PBE+D3(BJ) gives the neutral H interstitial in Ba3SrSi8 [R32, #155] (24 atoms per supercell, pure elements as reference) (remark: doubtful: it includes the strain energy of another functional's geometry) a formation energy of 0.11 eV.

rev-vdW-DF2 gives a 2D sheet of SnCuS2 [P4mm, #99] (layer count 1) (remark: doubtful) a work function of 4.68 eV.

DFT-r2SCAN gives the (11-20) surface of wurtzite GaAs [P63mc] (8.1 Å film) a surface energy of 0.62 J/m². Measurements on GaAs (F-43m) find a surface energy of 0.76 J/m² ((110) face, fracture surface energy).

DFT-PBEsol predicts that the (110) surface of CuSi2N3 [Cmc21] (14.2 Å film) has an electron affinity of 2.55 eV.

DFT-PBEsol gives ZnHg3Te4 [P-43m] (remark: doubtful: the k-mesh, or the interpolation on it, may be too coarse) a shear modulus (Hill average) of 12.54 GPa, a Young's modulus (Hill average) of 34.39 GPa, a Poisson's ratio (Hill average) of 0.371, a longitudinal speed of sound in a polycrystal of 2.869 km/s, a transverse speed of sound in a polycrystal of 1.300 km/s and an elastic Debye temperature of 136.2 K.

HSEsol predicts that Al2Ga2PAs3 [Amm2] has a calculated band gap of 1.88 eV.

MACE-MPA-0 (machine-learned potential) predicts that C-site P in Nb2SC MAX phase (sublattice concentration 1/8) has a substitution energy of 0.18 eV.

rSCAN predicts that a 2D sheet of 2H-niobium disulfide (thickness of 3 layers) has a work function of 6.29 eV.

DFT-PBEsol predicts that HfTiSi2(010) [Pmc2_1, #26] (15.3 Å thick) has a surface energy of 2.63 J/m².

DFT-r2SCAN gives pyrite-type OsS2 [Pa-3] a lattice constant a of 5.639 Å. When it is measured, a = 5.63 Å (C2 (pyrite type), diffraction).

DFT-PBE gives the (100) surface of ZrO2 [Pca21] (5.3 Å film) (remark: doubtful: it includes the strain energy of another functional's geometry) a surface energy of 1.11 J/m². Experiment gives ZrO2 (amorphous) a mean surface energy of 0.7 J/m² (surface enthalpy, derived from experimental data).

SevenNet-l3i5 (machine-learned potential) gives FeSbAs(100) [Pmn2_1, #31] (7.6 Å thick) a surface energy of 0.83 J/m².

DFT-PBE predicts that a neutral O monovacancy (site 3 of 4) in SnSi3O8 [C2, #5] (24-atom supercell) has a mean outward shift of the defect site's first shell of neighbours of -0.334 Å and a largest shift of a host atom of 0.599 Å.

DFT-PBEsol gives the neutral Si self-interstitial in TaSiC2 [P6_3mc, #186] (32-atom supercell) a density of states within about 0.4 eV of the Fermi level of 0.319 states/eV per atom.

DFT-PBEsol predicts that Au substituting for Ag in AgAl [R-3m] (1 in 16) has a substitution energy of -0.53 eV.

DFT-PBEsol predicts that a neutral Cd monovacancy in YPtCd [I4mm, #107] (27-atom supercell) has a density of states within about 0.4 eV of the Fermi level of 0.399 states/eV per atom.

MACE-MPA-0 (machine-learned potential) predicts that CoAg(11-20) [R-3m, #166] (9.5 Å thick) has a surface energy of 0.91 J/m².

SevenNet-0 (machine-learned potential) predicts that BiTiO3 [R-3c] (remark: doubtful: it relaxed to a cell whose proportions differ from the given one's by over 8%) has a highest zone-centre vibration of the computed cell of 565.0 cm⁻¹.

DFT-PBEsol predicts that La-site Sc in KLaHf2O6 [I-42m, #121] (sublattice concentration 1/4) has a lattice constant a of 5.687 Å, a lattice constant c of 8.198 Å, a mean distance from the doped site to its 4 nearest neighbours of 2.056 Å and a change in volume per atom of -1.536 %.

RPBE predicts that Te-site I (site 2 of 6) in a sheet of BiSb3Te6 (sublattice concentration 1/12) has a calculated widest gap near the Fermi level of 0.680 eV and a calculated gap between filled and empty levels of 0.000 eV.

LAK predicts that a neutral Mo antisite on the Zr site in ZrMo2 Laves phase (zirconium-rich, 24 atoms/cell) (remark: doubtful: it includes the strain energy of another functional's geometry) has a formation energy of 1.48 eV.

DFT-PBEsol gives TiWC(11-20) [P3m1, #156] (6.0 Å thick) a density of states within about 0.2 eV of the Fermi level of 0.880 states/eV per atom.

DFT-r2SCAN predicts that InAlPAs [Pmn2_1, #31] has a formation energy of -0.52 eV per atom.

MACE-MPA-0 (machine-learned potential) predicts that WMo2C3 [P-6m2, #187] has an elastic constant C44 of 143.8 GPa and a Poisson's ratio (Hill average) of 0.306.

DFT-PBE predicts that PbCd4Se5(100) [Imm2, #44] (6.6 Å thick) has an electron affinity of 3.92 eV.

r2SCAN+rVV10 gives a neutral Te vacancy in TaWS3Te [P3m1] (24-atom cell) a density of states within about 0.4 eV of the Fermi level of 0.397 states/eV per atom.

PET-OMAD-S+D3(BJ) (machine-learned potential) predicts that a sheet of 3R-MoSSe [R3m] (1 layer) has a formation energy of -0.73 eV per atom.

DFT-PBEsol gives YNi2P2 [I4/mmm, #139] a lattice constant a of 3.829 Å, a lattice constant c of 9.305 Å, a density of 6.530 g/cm³, a mean distance to the nearest neighbour of 2.386 Å and a shortest distance between two atoms of 2.247 Å. In the lab, it shows a = 3.859, c = 9.332 Å (powder).

PBE+D3(BJ) gives a 2D sheet of YGaSe3 [P3m1, #156] (layer count 1) (remark: doubtful) an electron affinity of 6.45 eV.

PET-OMat-S (machine-learned potential) predicts that NiCuSi(110) [F-43m, #216] (7.6 Å thick) has a surface energy of 1.37 J/m².

PBE+D3(BJ) gives S-site P (site 3 of 4) in NbW3S8 [P-6m2, #187] (sublattice concentration 1/24) (remark: doubtful) a density of states within about 0.4 eV of the Fermi level of 0.261 states/eV per atom.

rev-vdW-DF2 predicts that HfPdBi(110) [I4mm, #107] (11.9 Å thick) has a work function of 4.14 eV.